MgPb in P4/mmm
functional: LDA
density of states within about 0.2 eV of the Fermi energy: 0.417 states/eV per atom
Fermi velocity averaged over the Fermi surface: 12.84 10⁵ m/s

molybdenum(IV) sulfide, nanosheet, in-plane strain: -2.4%, biaxial
functional: PBEsol
ionization potential: 5.8 eV

Si₂As₃PO₁₄ in P1
functional: PBEsol
effective mass of electrons: 0.49 m₀

LiNbO3-type lithium tantalate
functional: PET-OMat-S (machine-learned potential)
average volume per atom: 11 Å³/atom
measured: volume 10.56 Å³/atom (diffraction)

Ru₅Ir in R32, -3% uniaxial deformation along [112̄0]
functional: r2SCAN
avg. transverse strain εT: 0.779 %

NiAg in R-3m
functional: PBE
Fermi velocity averaged over the Fermi surface: 3.231 10⁵ m/s
largest on-site spin moment: 0.260 Bohr magnetons

In₂PAs in P3m1
functional: r²SCAN+D3(BJ)
calculated band gap: 0.6 eV

CdZnSSe in P3m1, -2.25% biaxial strain in the (0001) plane
functional: PBE0
calculated band gap: 2.4 eV
measured: Cd0.5Zn0.5S0.5Se0.5 (wurtzite, P63mc): band gap 2.43 eV (film, 300 K, optical transmission)

Co₃NiCu₂ in Cm, +2% uniaxial deformation along [010]
functional: RPBE
total magnetic moment per atom: 0.9 μB per atom

Nb6AlAs in Pm-3
functional: PET-MAD-S 1.6 (machine-learned potential)
frequency of the lowest Γ-point optical mode (negative values denote imaginary frequencies): 106.9 cm^-1

SrPbZr₂O₆ in I4̄2m, +3% biaxial strain in (001), no Poisson relaxation
functional: mBJ
remark: doubtful
effective mass of electrons: 0.79 m₀

MnFe₂Ni₃ in P4/mmm
functional: WC
remark: doubtful: it includes the strain energy of another functional's geometry
enthalpy of formation: 0.0 eV/atom

Pb₂NiMoO₆ in Fm3̄m
functional: HSEsol
largest on-site spin moment: 1.715 Bohr magnetons

Al2SeS in P3m1, on the lattice of Ga2SeS
functional: PBE+D3(BJ)
average nearest-neighbor distance: 2.394 Å
average distance from the Al site to its 4 nearest neighbors: 2.435 Å

NbSn2S6 in P-3m1
functional: LDA (VWN)
density of states within about 0.2 eV of the Fermi energy: 0.274 states/eV per atom

MnSnTa₂O₈ in C2/m, under biaxial strain of +1.6% in the (100) plane
functional: PBE
total magnetic moment per atom: 0.4 μB per atom

La₂TiBiO₆ in R3
functional: SevenNet-0 (machine-learned potential)
frequency of the lowest Γ-point optical mode (negative values denote imaginary frequencies): 61.00 cm^-1

α-tantalum hemicarbide, under biaxial strain of -0.5% in the (0001) plane
functional: PET-MAD-S 1.6 (machine-learned potential)
frequency of the lowest Γ-point optical mode (negative values denote imaginary frequencies): 110.9 cm^-1

Te₃MoO₁₂ in P4/mmm
functional: r2SCAN
remark: doubtful
directional harmonic mean hole mass ⟨1/mh*⟩⁻¹: 1.181 m₀

Mo in Im-3m
functional: LDA
elastic stiffness coefficient c44: 108.8 GPa
polycrystalline Poisson's ratio ν (Hill average): 0.309
polycrystalline longitudinal elastic wave velocity vl: 6.651 km/s
polycrystalline shear wave velocity: 3.498 km/s
Debye characteristic temperature from elastic data: 471.3 K
measured: C44 110 GPa (bcc, single crystal, 298 K), Poisson's ratio 0.31 (293 K), longitudinal speed of sound 6.44 km/s (polycrystal), transverse speed of sound 3.48 km/s, Debye temperature 460 K (calorimetric, natural isotopic composition)

SrSnBi₂ in I4/mmm
functional: PBEsol
average volume per atom: 30 Å³/atom

SiGe in Cm, under biaxial strain of -1.6% in the (001) plane
functional: Tersoff (force field)
average volume per atom: 21 Å³/atom

Ge2SiC in Pmm2, at 5 GPa
functional: PET-OMat-S (machine-learned potential)
average volume per atom: 16 Å³/atom

M'-LuTaO4 in P2/c, +1% uniaxial strain along [010]
functional: AM05
directional harmonic mean hole mass ⟨1/mh*⟩⁻¹: 2.215 m₀

SiSI₂ in C2/m, +3% uniaxial deformation along [010]
functional: rVV10
density of states within about 0.2 eV of the Fermi energy: 0.497 states/eV per atom
E_strained − E_unstrained: 4.665 meV per atom
longitudinal stress in uniaxial tension (+) or compression (−): 1.412 GPa

W2MoN3 in Immm
functional: MACE-MPA-0 (machine-learned potential)
remark: without LO-TO splitting
maximum zone-center phonon frequency (no LO-TO splitting): 587 cm^-1

TiZrS₂Se₂, nanosheet
functional: r2SCAN
ionization potential: 5.9 eV

HfTi3O8 in Cm
functional: MACE-MPA-0 (machine-learned potential)
remark: doubtful
average volume per atom: 13 Å³/atom

SnSbBr in P3m1
functional: rVV10
remark: doubtful: it relaxed to a cell whose proportions differ from the given one's by over 8%
elastic stiffness coefficient c44: -14.47 GPa

PbZn4Se5 in I4/mmm, at 1.5 GPa
functional: PBE
cell parameter a: 3.969 Å
c-axis length: 27.04 Å
mass per unit volume: 6.733 g/cm^3
average nearest-neighbor distance: 2.614 Å
shortest bond length from Pb to its first coordination sphere: 2.807 Å
longest center-to-vertex distance in the Pb coordination polyhedron: 2.930 Å

lanthanum tantalate in P4̄m2, pressurized to 4 GPa
functional: LAK
calculated minimum direct band gap: 3.007 eV

MgSn₃O₄ in P4mm
functional: PBEsol
remark: doubtful: it includes the strain energy of another functional's geometry
enthalpy of formation: -1.6 eV/atom